Computed values

Lu$_3$P$_2$S (space group No. 164) by r²SCAN => mean atomic volume 21 A^3/atom
magnesium zirconium nitride MgZr$_3$N$_4$ (space group No. 139) by r2SCAN+rVV10 => mean atomic volume 12 A^3/atom
hafnium sulfide Hf$_9$S$_{17}$ (space group No. 156) by r²SCAN => mean atomic volume 24 A^3/atom
iron vanadium molybdenum oxide FeVMoO$_7$ (space group No. 2) by r2SCAN+U => mean atomic volume 14 A^3/atom; vs experimental value: volume 14.30 Å³/atom (153 K, diffraction)
cristobalite-type GeO$_2$ (space group No. 92) by r²SCAN => mean atomic volume 15 A^3/atom; vs experimental value: GeO2 (P42/mnm): volume 9.26 Å³/atom (diffraction)
CdAlAsSe (space group No. 160) by r2SCAN+rVV10 => mean atomic volume 26 A^3/atom
ε-Hf$_3$N$_2$ by r²SCAN => mean atomic volume 14 A^3/atom
Ti₄KS₈ (space group R3̄m, no. 166) by r²SCAN => mean atomic volume 25 A^3/atom